Calculated properties

Within HSE06 hybrid DFT, LaAuGa6 (P4/mmm) (-1% biaxial strain in the (100) plane) is found to have an atomic volume of 19.7 Å^3/atom. NbW3CN3 (Amm2) was studied in DFT (PBEsol), where its ΘD (elastic) equals 614.4 K. CsRbNaIrCl6 (F-43m) was studied in WC, where its hole effective mass (harmonic mean over directions) equals 2.453 m₀. InGa7Se6S2 (P3m1) was studied in mTASK, where its hole effective mass (harmonic mean over directions) equals 0.489 m₀. Within DFT (PBEsol), Zr3In2Ga (P4/mmm) is found to have a DOS within ~0.2 eV of EF of 0.723 states/eV per atom, a shear modulus (VRH average) of 52.85 GPa, a Hill-averaged Young's modulus of 136.3 GPa, a C11 of 168.2 GPa, a C12 of 72.63 GPa and a C13 of 82.58 GPa. rock-salt CaTe (Fm-3m) (+1.5% biaxial strain in the (110) plane) was studied in r2SCAN meta-GGA, where its strain energy equals 3.512 meV per atom and its average of the two in-plane principal stresses (tension taken as positive) equals 1.164 GPa. Within rev-vdW-DF2, WTaTiC3 (P-6) is found to have a lowest ω_opt(Γ) (< 0 if imaginary) of 93.50 cm⁻¹. Sc6Sn2N (P-3m1) was studied in MACE-MPA-0 (machine-learned potential) (remark: without LO-TO splitting), where its highest phonon wavenumber at q = 0 (without LO–TO splitting) equals 440 cm⁻¹. Within DFT (PBEsol), CuSbS (C2/m) (at 3 GPa) is found to have a lowest ω_opt(Γ) (< 0 if imaginary) of 39.36 cm⁻¹. Within MACE-MPA-0 (machine-learned potential), Ni4MgSb (C2/m) (remark: doubtful) is found to have a lowest ω_opt(Γ) (< 0 if imaginary) of -60.32 cm⁻¹. Within DFT (PBEsol), RuCu (P4/nmm) is found to have an atomic volume of 12.5 Å^3/atom. InSbTeO6 (P312) was studied in HSE06 hybrid DFT (remark: without LO-TO splitting), where its highest phonon wavenumber at q = 0 (without LO–TO splitting) equals 698 cm⁻¹. Within MACE-MPA-0 (machine-learned potential), Ta2V3Ni (R-3m) is found to have a lowest ω_opt(Γ) (< 0 if imaginary) of 82.80 cm⁻¹. Within HSE06 hybrid DFT, Y3Ga (Pm-3m) is found to have a computed Eg of 0.00 eV. Within DD-RSH-CAM, RhAlCl6 (C2) is found to have a computed Eg of 5.44 eV. Fr2NaTlF6 (Fm-3m) was studied in PET-MAD-S 1.6 (machine-learned potential), where its atomic volume equals 18.7 Å^3/atom. Within WC, Ti4Pt4Pb3Si (Pmm2) (remark: doubtful: it includes the strain energy of another functional's geometry) is found to have an enthalpy of formation of -0.57 eV atom⁻¹. Within AM05, YNiSi (P-6m2) (on the lattice of YAuSi) is found to have a DOS within ~0.2 eV of EF of 0.714 states/eV per atom, a Fermi velocity averaged over the Fermi surface of 3.991 10⁵ m/s and a maximum local spin moment of 0.000 μB. Within DFT-LDA, wurtzite BP (P63mc) (+0.8% uniaxial strain along [0001]) is found to have a computed Eg of 0.78 eV. As measured, unstrained BP (phase not stated) has a band gap of 2.1 eV (indirect, approximate). InGa2P3 (Imm2) was studied in DFT (PBEsol), where its density equals 4.424 g/cm^3, its average nearest-neighbor distance ⟨dNN⟩ equals 2.381 angstrom, its length of lattice vector a equals 3.939 angstrom, its unit-cell edge length b equals 11.83 angstrom, its lattice constant c equals 5.593 angstrom and its mean distance between the phosphorus site and the 4 closest atoms equals 2.419 angstrom. TiNbVW (F-43m) (+1.5% biaxial strain in the (001) plane) was studied in vdW-DF3-opt2, where its lowest ω_opt(Γ) (< 0 if imaginary) equals 156.1 cm⁻¹. Within PBEsol0, beta-HgS (F-43m) is found to have a computed Eg (direct) of 0.504 eV. Experiment gives HgS (F-43m) an optical gap of 0.54 eV (film, absorption edge from transmission and reflection). Al3B3As4Sb2 (P3m1) (+0.75% biaxial strain in the (0001) plane) was studied in SevenNet-l3i5+D3(BJ) (machine-learned potential), where its atomic volume equals 19.3 Å^3/atom. Within HISS, Nb2CrMn (Fm-3m) (+1% uniaxial strain along [001]) is found to have a DOS within ~0.2 eV of EF of 0.494 states/eV per atom, a Fermi velocity averaged over the Fermi surface of 5.924 10⁵ m/s, a strain energy of 1.808 meV per atom and a uniaxial stress σ (positive in tension) of 4.043 GPa. Si5C (P-6m2) (-2% uniaxial strain along [1-100]) was studied in MVS, where its DOS within ~0.4 eV of EF equals 0.095 states/eV per atom. Within HSEsol, Ca2NiPd (Fm-3m) (on the lattice of Ca2PtPd) is found to have a degree of spin polarisation around EF of -24.01 %. Within SCAN, Sb2Al3As5 (I-4m2) (at 3 GPa) is found to have an atomic volume of 24.9 Å^3/atom. Pd4AgGaP (P4/mmm) was studied in r2SCAN meta-GGA, where its atomic volume equals 15.2 Å^3/atom. Within r2SCAN meta-GGA, Ir5Si (Cmmm) (remark: without LO-TO splitting) is found to have a highest phonon wavenumber at q = 0 (without LO–TO splitting) of 250 cm⁻¹. Within M08-SO, InAlS3 (R3m) (+2.25% biaxial strain in the (0001) plane, other dimensions held) is found to have a computed Eg (direct) of 4.901 eV. Within r2SCAN meta-GGA, Y3NbO7 (Cmcm) (remark: without LO-TO splitting) is found to have a highest phonon wavenumber at q = 0 (without LO–TO splitting) of 905 cm⁻¹. CuC4N2H4Cl2 (C2/m) was studied in vdW-DF, where its maximum local spin moment equals 0.486 μB.